{"compound": "TiNiGe4", "space_group": "F222", "method": "MACE-MPA-0 (machine-learned potential)", "V/N [Å³ per atom]": 16}
{"compound": "Ru8Si", "space_group": "I4/mmm", "method": "PET-OMat-S (machine-learned potential)", "V/N [Å³ per atom]": 14}
{"compound": "Ga2B2N3As", "space_group": "Imm2", "method": "rev-vdW-DF2", "V/N [Å³ per atom]": 12}
{"compound": "Na2HgSiS3Se", "space_group": "Cm", "method": "BEEF-vdW", "V/N [Å³ per atom]": 25}
{"compound": "Hf4Ni4BiSb3", "space_group": "Fmm2", "method": "HSE06+D3(BJ)", "V/N [Å³ per atom]": 20}
{"compound": "ZrTa3Pt2Ge4", "space_group": "Cm", "method": "HSE06 hybrid DFT", "V/N [Å³ per atom]": 17}
{"compound": "Ni2AlB2", "space_group": "Cmmm", "method": "DFT (PBEsol)", "V/N [Å³ per atom]": 9}
{"compound": "YAgSSe", "space_group": "P21", "system": "at p = 4 GPa", "method": "r2SCAN meta-GGA", "V/N [Å³ per atom]": 22}
{"compound": "NiAl4", "space_group": "P3121", "method": "SevenNet-l3i5 (machine-learned potential)", "V/N [Å³ per atom]": 16}
{"compound": "Nb2Pd3Pt3", "space_group": "Pmmm", "method": "SevenNet-0 (machine-learned potential)", "V/N [Å³ per atom]": 16}
{"compound": "CdAc2O4", "space_group": "I4/mmm", "method": "r2SCAN meta-GGA", "V/N [Å³ per atom]": 17}
{"compound": "TaPdCuIn", "space_group": "F-43m", "method": "MS-PBEl", "V/N [Å³ per atom]": 16}
{"compound": "Al5SeP4", "space_group": "R-3m", "method": "DFT (PBEsol)", "V/N [Å³ per atom]": 17}
{"compound": "Cu3NbS3Se", "space_group": "R3m", "method": "PET-OMat-S (machine-learned potential)", "V/N [Å³ per atom]": 21}
{"compound": "MgCu7S5Se3", "space_group": "P3m1", "method": "r2SCAN meta-GGA", "V/N [Å³ per atom]": 19}
{"compound": "Cu3AsSe4", "space_group": "P-43m", "method": "HSE06 hybrid DFT", "V/N [Å³ per atom]": 22}
{"compound": "beta-SnSe", "space_group": "Cmcm", "system": "+2% uniaxial strain along [001]", "method": "rev-vdW-DF2", "V/N [Å³ per atom]": 27, "observed": "unstrained SnSe (Fm-3m): volume 27.27 Å³/atom (diffraction)"}
{"compound": "Cd5Be2STe6", "space_group": "Cm", "method": "PET-OMat-S+D3(BJ) (machine-learned potential)", "V/N [Å³ per atom]": 29}
{"compound": "C32H16O6", "space_group": "P21/c", "system": "at p = 3 GPa", "method": "PET-OMAD-S+D3(BJ) (machine-learned potential)", "V/N [Å³ per atom]": 8, "observed": "C32H16O6 (P21/c) at ambient pressure: volume 10.56 Å³/atom (diffraction)"}
{"compound": "Pt3Se", "space_group": "Cmcm", "system": "at p = 4 GPa", "method": "DFT (PBEsol)", "V/N [Å³ per atom]": 16}
{"compound": "Zn4O3S", "space_group": "I-42m", "system": "under uniaxial strain of +1.6% in the [110] direction", "method": "r2SCAN meta-GGA", "V/N [Å³ per atom]": 14}
{"compound": "Co6SiSb", "space_group": "P4/mmm", "method": "MACE-MPA-0 (machine-learned potential)", "V/N [Å³ per atom]": 12}
{"compound": "NbWMn4", "space_group": "P-3m1", "system": "(0001) biaxial strain, ε = +3%", "method": "DFT (PBEsol)", "V/N [Å³ per atom]": 13}
{"compound": "Hg2CrAl3O8", "space_group": "R-3m", "method": "PET-OMat-S (machine-learned potential)", "V/N [Å³ per atom]": 11}